DFT results

formula  symmetry  system  lab value  method  remark  result
GaSe  Fm-3m  -  -  M06-SX  -  electronic DOS in a window of about ±0.2 eV centered on the Fermi energy 0.359 states/eV per atom; mean Fermi velocity ⟨vF⟩ 11.12 10⁵ m/s
ScNi₃Si₂  P6/mmm  -  -  MACE-MPA-0 (machine-learned potential)  -  polycrystalline shear modulus in the Voigt-Reuss-Hill approximation 94.45 GPa; E_VRH 232.8 GPa; C11 258.1 GPa; C12 67.55 GPa; C13 92.08 GPa; C33 291.6 GPa
27H-SiC  -  uniaxial [11-20] strain of +1%  unstrained SiC (27-layer polytype, R3m): volume = 10.34 Å³/atom (diffraction)  HSE  -  cell volume per atom 10.4 Å³/atom
La2CrCo3P4  P-4m2  -  -  optB88-vdW  doubtful  electronic DOS in a window of about ±0.2 eV centered on the Fermi energy 0.470 states/eV per atom
CsAgS3  C2/c  +2% biaxial strain in the (001) plane, other dimensions held  -  MS0  -  computed direct gap Eg,dir 2.278 eV
V2Ni7  C2/m  -  -  LAK  -  electronic DOS in a window of about ±0.2 eV centered on the Fermi energy 0.878 states/eV per atom
Nb₆Mo₅Pt  Immm  -  -  SOGGA11  -  formation energy -0.24 eV per atom
LaOs4As12  Im-3  at 6 GPa  LaOs4As12 (Im-3) at ambient pressure: band gap = 0 eV (a metal, no gap)  LDA  -  computed Eg 0.00 eV
Fe₂S₃  P2₁/m  -  -  BLYP  -  electronic DOS in a window of about ±0.2 eV centered on the Fermi energy 0.671 states/eV per atom; spin polarisation near the Fermi level -10.97 %
MgZn₃STe₃  Amm2  uniaxial [100] strain of -2%  -  GGA-PBEsol  -  reciprocal of the direction-averaged inverse hole effective mass 0.206 m_e; strain energy Es 2.072 meV/atom; uniaxial stress (+ tensile, − compressive) -1.203 GPa
Be₂Ag₄SiGeS₈  Amm2  -  -  MS1  -  computed Eg 1.35 eV
NbPtS₂Se₂  Pm  at 2 GPa  -  rev-vdW-DF2  -  computed Eg 0.00 eV
Nb₂MoWSe₈  Pm  under biaxial strain of +2% in the (001) plane  -  HSE06+D3(BJ)  doubtful: the cells may differ in a second way, such as a distortion that only some of them made, so their differences needn't come from the stated change  electronic DOS in a window of about ±0.4 eV centered on the Fermi energy 0.313 states/eV per atom
Bi2Ge3O9  P63/m  -  -  HSE06+D3(BJ)  -  computed Eg 4.46 eV
Sn₃SeTe₂  I4/mmm  +1.5% [001] uniaxial strain, lateral dimensions fixed  -  LDA  -  computed Eg 0.00 eV
TiTaCo5Pt  Pmm2  -  -  BLYP  -  cell volume per atom 12.9 Å³/atom